{"compound": "ZrTiVN3", "space_group": "P3m1", "system": "biaxially strained by +2.4% in the (0001) plane, cell otherwise fixed", "method": "r2SCAN", "mean nearest-neighbour (NN) spacing [Å]": 2.172, "minimum first-shell distance around N [Å]": 2.135, "distance from N to its farthest first-shell neighbor [Å]": 2.277}
{"compound": "LaAlSe2", "space_group": "Cm", "system": "6 GPa", "method": "GW (G0W0 from r²SCAN)", "threshold energy for strong absorption (10 per micrometer) [eV]": 2.062, "reflectance R at λ = 589 nm [%]": 37.45, "n(589 nm)": 4.075, "k (589 nm)": 0.548, "n(193 nm)": 2.556, "k (193 nm)": 2.222}
{"compound": "C7H6N2S8", "space_group": "C2", "method": "rVV10", "polycrystalline shear modulus in the Voigt-Reuss-Hill approximation [GPa]": 4.54, "Hill-averaged Young's modulus [GPa]": 12.41, "ν_H": 0.367}
{"compound": "CrRu2Pt6", "space_group": "C2/m", "method": "PBEsol", "remark": "not the ground state; without LO-TO splitting", "maximum zone-center phonon frequency (no LO-TO splitting) [cm⁻¹]": 235}
{"compound": "Ca2ScBiO6", "space_group": "R-3", "method": "HSE06", "conduction-band effective mass [mₑ]": 0.73}
{"compound": "Pb3Cd2S5", "space_group": "R-3m", "method": "HSE06", "calculated minimum direct energy gap [eV]": 1.465}
{"compound": "Fe3Pt2Pd", "space_group": "P4/mmm", "system": "spins 120° spiral", "method": "PBEsol", "net spin moment [μB per atom]": 0.00}
{"compound": "KLiCrO4", "space_group": "I-4", "method": "LDA", "calculated band gap E_g [eV]": 3.09}
{"compound": "V3MoC4", "space_group": "I4/mmm", "method": "LDA", "density of states N(E) averaged over approximately E_F ± 0.4 eV [states/eV per atom]": 0.586}
{"compound": "BaCaSn2O6", "space_group": "P4/mmm", "method": "r2SCAN", "mass per unit volume [g/cm³]": 6.251, "mean nearest-neighbour (NN) spacing [Å]": 2.194, "unit-cell edge length a [Å]": 4.080, "c [Å]": 8.152, "avg. NN distance at the Ca site (12 neighbors) [Å]": 2.843}
{"compound": "Sn5Zn2Se3Te4", "space_group": "Imm2", "method": "PBEsol", "mass per unit volume [g/cm³]": 6.529, "mean nearest-neighbour (NN) spacing [Å]": 2.892, "unit-cell edge length a [Å]": 4.170, "b-axis lattice constant [Å]": 6.079, "c [Å]": 29.53, "avg. NN distance at the Sn site (6 neighbors) [Å]": 3.051}
{"compound": "Pd5AuSb", "space_group": "P4/mmm", "method": "SCAN", "average volume per atom [Å3/atom]": 16.8}
{"compound": "Ta11W", "space_group": "Cmmm", "system": "+1.5% biaxial strain in the (001) plane", "method": "EAM (force field)", "average volume per atom [Å3/atom]": 18.0}
{"compound": "scheelite-type CaMoO4", "space_group": "I4_1/a", "method": "LDA", "average volume per atom [Å3/atom]": 12.1, "experimental value": "volume = 12.99 Å³/atom (298 K, diffraction)"}
{"compound": "LaCo2Zn2", "space_group": "I4/mmm", "method": "PBEsol+DMFT", "calculated band gap E_g [eV]": 0.00}
{"compound": "Mo2Re2SSe7", "space_group": "Cm", "system": "uniaxial strain ∥ [001]: +0.8%", "method": "r²SCAN+D3(BJ)", "average volume per atom [Å3/atom]": 20.1}
{"compound": "BaGe3Te4", "space_group": "Pm", "method": "r2SCAN", "formation energy per atom [eV per atom]": -0.50}
{"compound": "Sc5PSe4", "space_group": "I4/m", "system": "2 GPa", "method": "PBEsol", "average volume per atom [Å3/atom]": 19.0}
{"compound": "HfAu5", "space_group": "Cmmm", "method": "PBEsol", "formation energy per atom [eV per atom]": -0.28}
{"compound": "Ag2HgGeSe4", "space_group": "Pmn2_1", "system": "biaxially strained by +2% in the (001) plane", "method": "PBEsol", "calculated band gap E_g [eV]": 0.00}
{"compound": "Mn2CoMg", "space_group": "F-43m", "method": "optB88-vdW", "remark": "not the ground state; doubtful: it includes the strain energy of another functional's geometry", "formation energy per atom [eV per atom]": 0.31}
{"compound": "Ti3TaCo4Al4", "space_group": "Pmm2", "method": "OFR2", "calculated band gap E_g [eV]": 0.00}
{"compound": "Ag2SbAlSe4", "space_group": "Ama2", "method": "HSE06", "calculated band gap E_g [eV]": 0.35}
{"compound": "WFeRu6", "space_group": "P4/mmm", "method": "r2SCAN", "remark": "not the ground state", "calculated band gap E_g [eV]": 0.00}